Computed values

- fct CoPt: DFT (LDA) density of states within about 0.2 eV of the Fermi energy 1.200 states/eV per atom, mean magnitude of the group velocity on the Fermi surface 3.859 10⁵ m/s, spin polarization P close to the Fermi level -44.45 %, maximum local spin moment 1.671 Bohr magnetons; vs observed: ordered moment = 1.7 μB (for Co, on a powder)
- cubic BaSi2: DFT (LDA) E_form -0.43 eV/atom; vs observed: BaSi2 (Pnma): formation enthalpy = -36.6 kcal/mol (298 K)
- NbAu5 in No. 10: PBEsol+DMFT largest long-lived d-shell local moment in the paramagnetic state 0.650 Bohr magnetons, largest instantaneous d-shell magnetic moment 1.901 Bohr magnetons, mass enhancement factor 1.333
- Pd5SiP in No. 123, in the unit cell of Ni5SiP: DFT-PBEsol calculated bandgap energy 0.00 eV
- CaMgGe in F-43m: PET-OMat-S (machine-learned potential) V/N 26.2 Å3/atom
- SnGe3Te4 in No. 221: SCAN+rVV10 (remark: doubtful: the cell and its end members may not have kept one structure) alloy formation enthalpy from the Fm-3m parent compounds SnTe and GeTe 23.33 meV per atom
- Co2As2O7 in C2/m, at 15 GPa: hybrid DFT (HSE06) (remark: doubtful: the run may have ended in a false, metastable or unconverged electronic or spin state) calculated bandgap energy 3.65 eV
- Zr3Ag2AuAl3 in No. 189, in the unit cell of Zr3Rh2AuAl3: hybrid DFT (HSE06) density of states within about 0.2 eV of the Fermi energy 0.382 states/eV per atom
- FrRuCl6 in No. 148: MS-PBEl (remark: not the ground state) maximum local spin moment 1.993 Bohr magnetons
- Ca3MgCuAg in I4/mmm: hybrid DFT (HSE06) K0 30 GPa
- Ca4Po3Te in No. 221: DD-PBE0 calculated bandgap energy 2.26 eV
- RhCu3 in No. 65: DFT-PBEsol density of states within about 0.2 eV of the Fermi energy 0.711 states/eV per atom, mean magnitude of the group velocity on the Fermi surface 3.875 10⁵ m/s, isotropic shear modulus μ (Hill approximation) 69.88 GPa, Young's modulus E in the Hill approximation 187.4 GPa, direction-averaged Drude plasma frequency 5.920 eV, mean ρ0 × λ over crystal directions 7.211 10⁻¹⁶ Ω m²
- WPdNi4 in No. 216: DFT (r2SCAN) E_form -0.03 eV/atom
- RuPt2 in No. 71: DFT-PBEsol wavenumber of the lowest-lying optical phonon at the Brillouin zone centre (negative if imaginary) 108.7 cm⁻¹
- ZrNbW2C2 in No. 6: SevenNet-0 (machine-learned potential) isotropic shear modulus μ (Hill approximation) 80.78 GPa, Young's modulus E in the Hill approximation 219.1 GPa, νH 0.356, longitudinal sound velocity vl (polycrystalline) 5.628 km/s, polycrystalline shear wave velocity 2.661 km/s, Debye temperature from elastic constants 370.1 K
- AgZn2BO4 in No. 121: DFT-PBEsol hole eff. mass (directional harmonic avg.) 1.422 m_0, isotropic shear modulus μ (Hill approximation) 44.47 GPa, Young's modulus E in the Hill approximation 122.3 GPa, elastic stiffness c11 236.3 GPa, elastic stiffness c12 164.3 GPa
- VCrIr3Fe3 in No. 187: DFT (r2SCAN) (remark: doubtful) V/N 13.2 Å3/atom
- HfZrTi2Ni4Ge4 in Pm, +3.38% shear strain between [010] and [001]: PET-MAD-S 1.6 (machine-learned potential) wavenumber of the lowest-lying optical phonon at the Brillouin zone centre (negative if imaginary) 108.3 cm⁻¹
- antifluorite Li2Te in Fm-3m: DFT (r2SCAN) wavenumber of the lowest-lying optical phonon at the Brillouin zone centre (negative if imaginary) 251.0 cm⁻¹, average ε∞ 4.558, directionally averaged long-wavelength refractive index 2.135, double refraction (ne − no) 0.000
- Cs2Sn2Cl5I in No. 38, +2% biaxial (001) strain at constant perpendicular cell length: DFT (r2SCAN) (remark: without LO-TO splitting) maximum zone-center phonon frequency (no LO-TO splitting) 266 cm⁻¹
- ZrPd2 in I4/mmm: MACE-MPA-0 (machine-learned potential) wavenumber of the lowest-lying optical phonon at the Brillouin zone centre (negative if imaginary) 98.14 cm⁻¹
- Ta3Ru4Cu in No. 47, uniaxial strain ε = +4.5% along [001]: DFT-PBEsol V/N 15.0 Å3/atom
- w-BN, (11-20) plane strained biaxially by -0.5%: r²SCAN+D3(BJ) strain energy per atom 1.109 meV per atom, mean in-plane normal stress in the tension-positive convention -5.462 GPa
- HfCoGa5 in No. 123: r²SCAN+rVV10 E_form -0.37 eV/atom
- SnSi3 in P-4m2: SCAN calculated smallest direct gap 0.752 eV
- GaIn4N5 in No. 44: DFT-PBEsol V/N 14.6 Å3/atom
- RbHCl2 in No. 140: DFT (r2SCAN) electron effective mass m* 0.43 m_0
- ZrPdGe in P-62m: HSE03 V/N 17.1 Å3/atom
- Sn3PtS6Se2 in No. 156, uniaxial strain ε = +2.4% along [11-20]: PET-OMat-S+D3(BJ) (machine-learned potential) V/N 22.3 Å3/atom
- Cs3Li2I5 in No. 44: hybrid DFT (HSE06) calculated bandgap energy 4.67 eV
- Ta6VCr2Co3 in No. 71: MACE-MPA-0 (machine-learned potential) isotropic shear modulus μ (Hill approximation) 77.95 GPa, Young's modulus E in the Hill approximation 210.8 GPa, highest Γ-point phonon frequency of the simulation cell 240.2 cm⁻¹, alloy formation enthalpy from the Fm-3m parent compounds Ta2CrCo and Ta2VCo 6.117 meV per atom, νH 0.352, longitudinal sound velocity vl (polycrystalline) 5.057 km/s
- Hg4OTe3 in No. 156: DFT-PBEsol wavenumber of the lowest-lying optical phonon at the Brillouin zone centre (negative if imaginary) -127.0 cm⁻¹